rock-salt NaBr (Fm-3m): theory against experiment

### Volume
| source | value | notes |
|---|---|---|
| DFT (PBEsol) | 26.03 Å³/atom | calculated |
| PW91 | 27.4 Å³/atom | calculated |
| r2SCAN+rVV10, at 300 K with vibrations | 26.52 Å³/atom | calculated |
| PET-OMAD-S+D3(BJ) (machine-learned potential) | 24.52 Å³/atom | calculated |
| SCAN | 25.81 Å³/atom | calculated |
| DFT (PBE) | 27.49 Å³/atom | calculated |
| hybrid DFT (HSE06) | 26.91 Å³/atom | calculated |
| revPBE | 29.46 Å³/atom | calculated |
| DFT (r2SCAN) | 26.16 Å³/atom | calculated |
| BLYP | 28.72 Å³/atom | calculated |
| revPBE+D3 | 25.58 Å³/atom | calculated |
| rSCAN | 26.26 Å³/atom | calculated |
| DFT-LDA | 24.28 Å³/atom | calculated |
| PBE0 | 26.85 Å³/atom | calculated |
| experiment | 26.64 Å³/atom | diffraction |
| experiment | 26.65 Å³/atom | 305 K, diffraction |

### Transverse speed of sound
| source | value | notes |
|---|---|---|
| MS2 | 2.04 km/s | calculated |
| BEEF-vdW | 1.98 km/s | calculated |
| optB88-vdW | 2.019 km/s | calculated |
| DFT (r2SCAN) | 2.054 km/s | calculated |
| DFT-LDA | 2.009 km/s | calculated |
| vdW-DF2 | 2.01 km/s | calculated |
| AM05 | 1.87 km/s | calculated |
| BLYP | 1.86 km/s | calculated |
| vdW-DF3-opt2 | 2.02 km/s | calculated |
| DFT (PBE) | 1.905 km/s | calculated |
| PET-OMAD-S (machine-learned potential) | 1.94 km/s | calculated |
| PET-OMat-S (machine-learned potential) | 1.933 km/s | calculated |
| DFT (PBEsol) | 1.929 km/s | calculated |
| RPBE | 1.84 km/s | calculated |
| experiment | 1.885 km/s | 298 K |
| experiment | 1.928 km/s | rock salt, 298 K, Hill average of single-crystal elastic constants, ultrasonic pulse |
| experiment | 1.912 km/s | NaCl structure, polycrystal, derived from elastic constants and density, VRH average |

### C44
| source | value | notes |
|---|---|---|
| PBE0 | 10.2 GPa | calculated |
| r2SCAN+rVV10 | 11 GPa | calculated |
| vdW-DF2 | 10.4 GPa | calculated |
| DFT (PBE) | 9.58 GPa | calculated |
| SCAN | 12.2 GPa | calculated |
| BEEF-vdW | 10.2 GPa | calculated |
| MS2 | 11.2 GPa | calculated |
| DFT (PBEsol) | 9.28 GPa | calculated |
| hybrid DFT (HSE06) | 10.3 GPa | calculated |
| r2SCAN0 | 11 GPa | calculated |
| DFT-LDA | 10.05 GPa | calculated |
| PBE+D3 | 10 GPa | calculated |
| optB86b-vdW | 10.1 GPa | calculated |
| DFT (r2SCAN) | 10.8 GPa | calculated |
| experiment | 9.98 GPa | 300 K |
| experiment | 10.15 GPa | single crystal, 298 K |
| experiment | 10.7 GPa | 4.2 K |
| experiment | 9.96 GPa | cubic, single crystal, 298 K |

### Electronic dielectric constant
| source | value | notes |
|---|---|---|
| PBE0 | 2.69 | calculated |
| revPBE | 2.7 | calculated |
| DFT (PBE) | 2.834 | calculated |
| DFT (PBEsol) | 2.938 | calculated |
| BLYP | 2.74 | calculated |
| HSE06+D3 | 2.78 | calculated |
| r2SCAN+rVV10 with independent particles and HSE06's gap, on the r2SCAN+rVV10 structure | 2.86 | calculated |
| DFT (r2SCAN) | 2.72 | calculated |
| r2SCAN, on the r2SCAN+rVV10 structure | 2.75 | calculated |
| PBE+D3(BJ) | 2.908 | calculated |
| DFT-LDA | 3.06 | calculated |
| B3LYP | 2.65 | calculated |
| PBE+D3 | 2.876 | calculated |
| hybrid DFT (HSE06) | 2.69 | calculated |
| experiment | 2.6 | NaCl structure, 290 K |
| experiment | 2.59 | - |
| experiment | 2.62 | NaCl structure, square of refractive index |

### Debye temperature
| source | value | notes |
|---|---|---|
| PBE0 | 216 K | calculated |
| DFT (PBE) | 208.6 K | calculated |
| RPBE | 196 K | calculated |
| hybrid DFT (HSE06) | 215 K | calculated |
| PET-MAD-S 1.6 (machine-learned potential) | 227.7 K | calculated |
| revTPSS | 214 K | calculated |
| BEEF-vdW | 215 K | calculated |
| OFR2 | 230 K | calculated |
| DFT (PBEsol) | 215.4 K | calculated |
| DFT-LDA | 229.9 K | calculated |
| optB88-vdW | 223.5 K | calculated |
| DFT (r2SCAN) | 228 K | calculated |
| rVV10 | 221 K | calculated |
| r2SCANh | 226 K | calculated |
| experiment | 224 K | calorimetric, from low-temperature T^3 dependence |
| experiment | 225 K | rocksalt, calorimetric, low-temperature limit |
| experiment | 213.4 K | rock salt, 298 K, from elastic constants, Hill average of room-temperature elastic constants |
| experiment | 224.6 K | from elastic constants, ultrasonic elastic constants at low temperature |

### Grüneisen parameter at 300 K
| source | value | notes |
|---|---|---|
| PET-OMAD-S (machine-learned potential) | 1.658 | calculated |
| DFT (PBEsol) | 1.661 | calculated |
| DFT (PBE) | 1.76 | calculated |
| DFT-LDA | 1.649 | calculated |
| experiment | 1.56 | - |
| experiment | 1.55 | expansion |
| experiment | 1.697 | rock salt, 298 K |
| experiment | 1.72 | NaCl structure, 298 K, thermal expansion data |

### Pressure slope of the gap
| source | value | notes |
|---|---|---|
| r2SCAN+rVV10 | 144 meV/GPa | calculated |
| experiment | 138 meV/GPa | NaCl structure, from shift of lowest exciton absorption peak, up to 3 kbar, UV absorption under pressure |

### Bulk modulus
| source | value | notes |
|---|---|---|
| DFT (r2SCAN) | 22.56 GPa | calculated |
| DFT-LDA | 26.6 GPa | calculated |
| revPBE+D3 | 23 GPa | calculated |
| BLYP | 17.5 GPa | calculated |
| HSEsol | 22 GPa | calculated |
| PBE0 | 20.5 GPa | calculated |
| DFT (PBE) | 19.42 GPa | calculated |
| TPSS | 18.05 GPa | calculated |
| optB86b-vdW | 22.1 GPa | calculated |
| r2SCAN+rVV10, Reuss's bound at 300 K | 21.1 GPa | calculated |
| r2SCAN0 | 22.2 GPa | calculated |
| DFT (PBEsol) | 21.69 GPa | calculated |
| revPBE | 16.05 GPa | calculated |
| LAK | 23.9 GPa | calculated |
| experiment | 19 GPa | cubic, 293 K, polycrystalline average calculated from single-crystal elastic data |
| experiment | 20.31 GPa | NaCl structure, Murnaghan fit to 45 kbar, piston displacement compression |
| experiment | 19.9 GPa | NaCl structure, 298 K, adiabatic |

### Lattice constant a
| source | value | notes |
|---|---|---|
| r2SCAN+D4 | 5.924 Å | calculated |
| hybrid DFT (HSE06) | 5.994 Å | calculated |
| vdW-DF-cx | 5.983 Å | calculated |
| BLYP | 6.125 Å | calculated |
| DFT (r2SCAN) | 5.933 Å | calculated |
| B3LYP | 6.054 Å | calculated |
| OFR2 | 5.864 Å | calculated |
| revPBE | 6.174 Å | calculated |
| PBE0 | 5.989 Å | calculated |
| DFT-LDA | 5.783 Å | calculated |
| LAK | 5.91 Å | calculated |
| revTPSS | 5.996 Å | calculated |
| DFT (PBE) | 6.035 Å | calculated |
| HSE06+D3 | 5.831 Å | calculated |
| experiment | 5.962 Å | - |
| experiment | 5.977 Å | NaCl structure, 299 K |
| experiment | 5.97 Å | - |
| experiment | 5.94 Å | NaCl structure, x-ray diffraction |

### C12
| source | value | notes |
|---|---|---|
| r2SCAN+D4 | 9.8 GPa | calculated |
| DFT (r2SCAN) | 9.67 GPa | calculated |
| BLYP | 10.3 GPa | calculated |
| revPBE+D3 | 7.4 GPa | calculated |
| DFT-LDA | 11.05 GPa | calculated |
| DFT (PBEsol) | 9.51 GPa | calculated |
| revPBE | 9.02 GPa | calculated |
| optB86b-vdW | 8.8 GPa | calculated |
| DFT (PBE) | 9.89 GPa | calculated |
| HSE06+D3 | 9.3 GPa | calculated |
| MACE-MPA-0 (machine-learned potential) | 9.15 GPa | calculated |
| vdW-DF-cx | 7.25 GPa | calculated |
| PBE0 | 10 GPa | calculated |
| hybrid DFT (HSE06) | 10.1 GPa | calculated |
| experiment | 9.7 GPa | rock-salt, single crystal, 293 K |
| experiment | 10.01 GPa | 300 K |